Computed values

Formula & Symmetry & Case & measured & Theory & Remark & Result \\
\hline
SrHOI & P6_3mc, No. 186 & (0001) biaxial strain, ε = -3% & - & N12-SX & - & computed VBM–CBM gap 4.55 eV \\
Co2HfGe2 & I4/mmm, No. 139 & - & - & GGA-PBEsol & - & min. optical phonon freq. at Γ (imag. as negative) 107.0 cm⁻¹ \\
Be2MgCdSe4 & I-4 & - & - & r2SCAN+rVV10+SOC & - & effective mass of electrons 0.22 m₀ \\
Sc2Te3 & C2/c & at 2 GPa & - & HSE06 hybrid DFT & - & computed E_g (direct) 0.835 eV \\
Ge3Si2C3 & Fmm2, No. 42 & - & - & HSE06 hybrid DFT & - & cell volume per atom 13.3 Å3/atom \\
ZnTl2SiP4 & I-42m & - & - & WC & - & effective mass of electrons 0.05 m₀ \\
Cu3Ir4Sn2 & P-3m1, No. 164 & - & - & HSE06 hybrid DFT & - & density of states within about 0.2 eV of the Fermi energy 0.414 states/eV per atom \\
TiS & Pnma, No. 62 & lattice parameters set to TiSe values & - & HSE06 hybrid DFT & - & density of states within about 0.4 eV of the Fermi energy 0.332 states/eV per atom; highest Γ-point phonon frequency of the simulation cell 348.8 cm⁻¹ \\
Ga4C2SSe & I-4, No. 82 & - & - & r2SCAN meta-GGA & - & ρ_calc 5.233 g/cm3; mean NN distance 2.106 angstrom; a-axis lattice constant 5.154 angstrom; length of lattice vector c 9.890 angstrom; average distance from the Ga site to its 2 nearest neighbors 1.987 angstrom \\
Sr2AgCuSe4 & C2/m & - & - & HSE12 & - & computed VBM–CBM gap 0.77 eV \\
Ag2SrGeCl6 & R3, No. 146 & - & - & r2SCAN meta-GGA & - & ε(0) 16.5 \\
Hg6S5Se & P31m & - & - & r2SCAN meta-GGA & - & computed VBM–CBM gap 0.00 eV \\
LaPtIn3 & I4mm, No. 107 & - & - & HSE06 hybrid DFT & doubtful: it includes the strain energy of another functional's geometry & E_form -0.75 eV atom⁻¹ \\
CuBaF3 & Pm-3m, No. 221 & - & - & r2SCAN meta-GGA & - & E_form -2.81 eV atom⁻¹ \\
Ba2SrNiO4 & C2/c, No. 15 & - & - & SOGGA & - & maximum local spin moment 1.247 μB; mixing energy relative to Ba3NiO4 and Sr3NiO4 in the R-3c structure 13.99 meV per atom \\
BeCu2SnTe4 & I-4, No. 82 & - & - & optB86b-vdW & - & cell volume per atom 27.2 Å3/atom \\
NaMgBN2 & I-4m2, No. 119 & - & - & RPA@r2SCAN & - & E_form -0.79 eV atom⁻¹ \\
NaIF6 & R-3, No. 148 & - & - & vdW-DF-C09 & - & E_form -2.16 eV atom⁻¹ \\
Cs2LiAlCl6 & Fm-3m, No. 225 & lattice parameters set to Cs2LiScCl6 values & - & GW (G0W0 from HSE06) & - & computed E_g (direct) 6.998 eV \\
RbLi2SbBr6 & R-3, No. 148 & - & - & mBEEF & - & computed VBM–CBM gap 3.33 eV \\
LaOBr & P4/nmm, No. 129 & at 0.5 GPa & LaOBr (P4/nmm) at ambient pressure: volume = 21.31 Å³/atom (diffraction) & GGA-PBEsol & - & cell volume per atom 20.5 Å3/atom \\
SiH3Br & Cmc21 & at 3 GPa & - & HSE06+D3 & - & cell volume per atom 14.4 Å3/atom \\
CaMgTe2 & R-3m, No. 166 & - & - & DFT-LDA & - & min. optical phonon freq. at Γ (imag. as negative) 85.07 cm⁻¹ \\
Ag2CoSnS4 & I-42m & +1.6% biaxial strain in the (100) plane & - & HSE06 hybrid DFT & - & cell volume per atom 23.2 Å3/atom \\
HfTa2W3 & Cmm2 & on the lattice of TiTa2W3 & - & r2SCAN meta-GGA & - & density of states within about 0.2 eV of the Fermi energy 0.834 states/eV per atom; direction-averaged ω_p 6.027 eV; ⟨ρλ⟩ (orientational average) 8.209 10⁻¹⁶ Ω m² \\
WS3 & P6/mmm & - & - & r2SCAN meta-GGA & - & cell volume per atom 27.6 Å3/atom \\
PdTe5 & P2/m, No. 10 & [100]–[010] shear strain: +5.4% & - & GGA-PBEsol & without LO-TO splitting & highest Γ-point phonon frequency 179 cm⁻¹ \\
Mg3VRh4 & P4/mmm, No. 123 & - & - & HISS & - & density of states within about 0.2 eV of the Fermi energy 0.227 states/eV per atom \\
Cd3MgS3Te & P3m1 & - & - & GGA-PBEsol & - & bulk modulus B_0 53 GPa \\
Al2B3N5 & I-4m2, No. 119 & (100) biaxial strain, ε = +2% & - & r2SCAN meta-GGA & - & energy difference ΔE with respect to the unstrained lattice 13.44 meV per atom; half-trace of the in-plane stress tensor (compression negative) 14.26 GPa \\
LaTeO3F & P-1 & -0.5% uniaxial strain along [100] & - & r2SCAN meta-GGA & - & longest Te bond length in the first coordination shell 1.884 angstrom \\
Y3Si2N3O4 & I-4m2 & - & - & GGA-PBEsol & - & cell volume per atom 10.4 Å3/atom \\